Simulation summary

| Crystal | Symmetry | Case | Functional | Volume [Å³ per atom] | experimental value |
|---|---|---|---|---|---|
| tetragonal ordered Hf₁.₅Zr₀.₅CN | I4/mmm, No. 139 | biaxial ε∥ = -2.25%, (001) plane | r2SCAN meta-GGA | 11.7 | - |
| ZrO2 | Pca21 | -2% biaxial strain in the (001) plane | DFT (PBEsol) | 10.9 | unstrained ZrO2 (Pca21): volume 11.28 Å³/atom (diffraction) |
| orthorhombic LiMg₂O₄ | Imma, No. 74 | - | DFT (PBEsol) | 10.5 | - |
| orthorhombic ordered Sn₀.₇₅Si₀.₂₅O₂ | Pmmm, No. 47 | Pmmm chemical order, 0% hetero-pairs | rigid-ion Morse (force field) | 11.1 | - |
| hP12-tungsten diboride | P6₃/mmc, No. 194 | - | MACE-MPA-0 (machine-learned potential) | 9.3 | volume 8.91 Å³/atom (diffraction) |
| CaZn3O4 | Amm2 | - | rigid-ion Morse (force field) | 13.8 | - |
| orthorhombic CGe₄PbSi₄ | Imm2, No. 44 | - | DFT (PBE) | 21.2 | - |
| cubic BiKTl₂ | Fm-3m, No. 225 | - | DFT (PBE) | 33.9 | - |
| B2 PtSc | - | - | DFT (PBEsol) | 17.3 | volume 17.45 Å³/atom (diffraction) |
| monoclinic ordered Sr₀.₅Ca₀.₅Al₂Si₂ | P2/m, No. 10 | biaxial ε∥ = -1%, (001) plane | DFT (PBE) | 21.7 | - |
| tetragonal O₄TaTi | I-4m2, No. 119 | - | CHGNet 0.3.0 (machine-learned potential) | 12.5 | - |
| monoclinic HfPd₂Si₄Ta | Pm, No. 6 | biaxial ε∥ = -1%, (100) plane | DFT (PBE) | 15.9 | - |
| tetragonal NTaV | P4/nmm, No. 129 | - | DFT (PBEsol) | 11.4 | - |
| tetragonal Br₂CuO₂Sr₂ | I4/mmm, No. 139 | uniaxial [001] strain of +2.25% | r2SCAN+D3(BJ) | 19.8 | unstrained Br2CuO2Sr2 (I4/mmm): volume 19.50 Å³/atom (diffraction) |
| trigonal SeTe₂Zn₃ | P3m1, No. 156 | - | PET-OMAD-S (machine-learned potential) | 26.1 | - |
| rock-salt strontium sulfide | - | - | LAK | 28.1 | volume 27.26 Å³/atom (diffraction) |